First-principles data

Na$_{2}$TaNbO$_{6}$ (P4/mmm) by LAK => calculated smallest direct gap 2.700 eV
alpha-W2C (P-3m1), +1.6% biaxial strain in the (0001) plane by DFT (PBEsol) => strain normal to the (0001) plane -1.490 %
CoIn$_{3}$ (P6$_{3}$/mmc) by DFT-LDA (remark: doubtful: it includes the strain energy of another functional's geometry) => energy of formation 0.30 eV per atom
wurtzite cadmium monoxide, -1% isotropic strain within the (11-20) plane by DFT (PBEsol) => volume 16.2 Å³ per atom [lab value: unstrained CdO (Fm-3m): volume = 12.95 Å³/atom (diffraction)]
HfSSe (P3m1), +3% biaxial strain in the (0001) plane by DFT-LDA => hole mass (harmonic mean over directions) 0.269 m_e
MgSnSeTe (P4/mmm) by DFT-LDA => volume 25.8 Å³ per atom
PbSi$_{5}$C$_{6}$ (P3m1) by GFN1-xTB (tight binding) => elastic constant C13 77.58 GPa, elastic constant C33 405.2 GPa, elastic constant C44 94.51 GPa
SrFeCO2 (P4/mmm), -4.5% uniaxial strain along [001], other dimensions held by DFT (PBEsol) => net moment 0.32 μB per atom
ordered MoS$_{1.25}$Se$_{0.75}$ (Pm), ordered, space group Pm, 55% unlike pairs by DFT-LDA => energy of formation -0.95 eV per atom
Pb$_{2}$ZrSnO$_{6}$ (P4/mmm) by PW91 => calculated band gap 2.41 eV
MgGd4Ru (F-43m) by PBE+U => net moment 5.02 μB per atom
InAlAsSb (Pmm2), +2.4% [001] uniaxial strain by DFT (PBEsol) => energy relative to the unstrained cell 2.548 meV/atom, uniaxial stress, positive in tension 1.236 GPa
ZrGe (Cmcm) by DFT (PBE) (remark: doubtful: it includes the strain energy of another functional's geometry) => energy of formation -0.57 eV per atom
TaNbCo6 (P4/mmm), at 16 GPa by DFT (PBE) => calculated band gap 0.00 eV
WNbSi$_{4}$ (Cmmm) by DFT (PBEsol) (remark: doubtful: it includes the strain energy of another functional's geometry) => energy of formation -0.50 eV per atom
LaYAl$_{2}$O$_{6}$ (P-3m1) by DFT (PBEsol) => energy of formation -3.25 eV per atom
GaAl$_{2}$N$_{3}$ (P6$_{3}$mc), [1-100], [0001] shear strain component = +5.4% by revPBE+D3(BJ) => mean electron mass 0.25 electron masses
AlS, sheet by DFT-LDA => mean in-plane Young's modulus of the sheet 38.86 N/m
MnSi (P213), on the lattice of RhSi by LDA (VWN) => density of states within about 0.2 eV of the Fermi level 0.998 states/eV per atom, spin polarisation near the Fermi level -10.90 %, largest spin moment on one atom 1.303 μB [lab value: unstrained MnSi (cubic B20, P213): ordered moment = 0.4 μB (for Mn, 0 K)]
NdIrAuSi3 (P-6m2) by DFT (PBE) => volume 17.6 Å³ per atom
Ge$_{2}$Sn$_{2}$S$_{3}$Se (Pm), at a pressure of 2 GPa by DFT (PBEsol) => longest distance from S to its first shell of neighbours 2.999 Å, change in volume -4.022 %
HfSnSi$_{2}$O$_{8}$ (P2) by DFT (PBE) (remark: doubtful) => hole mass (harmonic mean over directions) 2.562 m_e
niobium(IV) sulfide, nanosheet by DFT (PBEsol) => work function 5.34 eV
Cd8S7Se (P3m1), +4.5% uniaxial strain along [1-100] by PBEsol+D3(BJ) => calculated smallest direct gap 0.722 eV